{"compound": "Hg4Cu3", "space_group": "I4/mmm, No. 139", "method": "PET-MAD-S 1.6 (machine-learned potential)", "E_f [eV atom⁻¹]": 0.2}
{"compound": "C2Cl4N3P", "space_group": "Cmcm, No. 63", "method": "LDA", "remark": "doubtful", "average electron effective mass [m0]": 6.57}
{"compound": "CrSi2-type WAl2", "system": "at p = 4 GPa", "method": "GGA-PBEsol", "mean density of states in a window of roughly ±0.2 eV centred on EF [states/eV per atom]": 0.721}
{"compound": "V4Pt", "space_group": "Fmmm", "system": "at 12 GPa", "method": "GGA-PBEsol", "mean density of states in a window of roughly ±0.2 eV centred on EF [states/eV per atom]": 1.077, "G_VRH [GPa]": 63.38, "Hill-averaged Young's modulus [GPa]": 176.4, "Poisson's ratio νH in the Hill approximation": 0.391, "aggregate compressional wave velocity VP [km/s]": 5.851, "transverse wave speed cT in a polycrystalline solid [km/s]": 2.473}
{"compound": "Ga7AlTeSe7", "space_group": "P3m1, No. 156", "method": "HSE06+D3", "volume [Å³/atom]": 26}
{"compound": "Au2I4BrCl", "space_group": "Pm, No. 6", "method": "r²SCAN", "mass per unit volume [g/cm^3]": 5.774, "length of lattice vector a [Å]": 4.354, "length of lattice vector b [Å]": 12.43, "lattice constant c [Å]": 5.597, "angle between the a and c axes of the conventional cell [°]": 105.2, "average distance from the Au site to its 4 nearest neighbors [Å]": 2.815}
{"compound": "NbSb6O12", "space_group": "R-3, No. 148", "system": "at the lattice parameters of NbBi6O12", "method": "r²SCAN", "average nearest-neighbor distance [Å]": 1.988, "average distance from the Sb site to its 7 nearest neighbors [Å]": 2.525}
{"compound": "Ti2CoAl", "space_group": "I4/mmm, No. 139", "method": "PET-OMat-S (machine-learned potential)", "softest optical mode frequency at q = 0 (negative if unstable) [cm⁻¹]": 172.9}
{"compound": "PdGa2F5", "space_group": "P4/mmm, No. 123", "method": "r²SCAN", "E_f [eV atom⁻¹]": -1.5}
{"compound": "ReFe2Si3", "space_group": "Cmmm", "system": "on the lattice of MnFe2Si3", "method": "GGA-PBEsol", "mean density of states in a window of roughly ±0.2 eV centred on EF [states/eV per atom]": 0.934, "spin polarization P close to the Fermi level [%]": -5.93, "maximum atom-resolved spin moment [Bohr magnetons]": 1.128, "E_MCA (positive: easy axis, negative: easy plane) [meV atom⁻¹]": -0.642, "uniaxial magnetocrystalline anisotropy constant Ku (positive for easy axis) [MJ/m³]": -7.980, "atomic orbital magnetic moment (most magnetic element) [Bohr magnetons]": 0.013}
{"compound": "tin(II) sulfide", "space_group": "Pm-3m, No. 221", "method": "HSE", "remark": "doubtful: it includes the strain energy of another functional's geometry", "E_f [eV atom⁻¹]": 0.0, "measured": "SnS (Pnma): formation enthalpy = -100 kJ/mol"}
{"compound": "Ta6CN5", "space_group": "Amm2", "method": "optPBE-vdW", "E_f [eV atom⁻¹]": -1.1}
{"compound": "Ag2ZnSiS2Te2", "space_group": "Fmm2", "method": "GGA-PBEsol", "mean density of states in a window of roughly ±0.4 eV centred on EF [states/eV per atom]": 0.078}
{"compound": "TiTaWCo", "space_group": "F-43m, No. 216", "method": "EAM (force field)", "aggregate compressional wave velocity VP [km/s]": 4.397, "transverse wave speed cT in a polycrystalline solid [km/s]": 2.029, "ΘD (elastic) [K]": 270.6}
{"compound": "Rh4Cu2In2BC", "space_group": "I4/mmm, No. 139", "method": "SCAN", "mean density of states in a window of roughly ±0.2 eV centred on EF [states/eV per atom]": 0.313}
{"compound": "YLuAu6", "space_group": "Pmm2, No. 25", "system": "uniaxially strained by +0.75% along [001]", "method": "HSE", "mean density of states in a window of roughly ±0.2 eV centred on EF [states/eV per atom]": 0.291, "total energy per atom referenced to zero strain [meV atom⁻¹]": 0.434, "σ_uniaxial (tensile > 0) [GPa]": 0.814}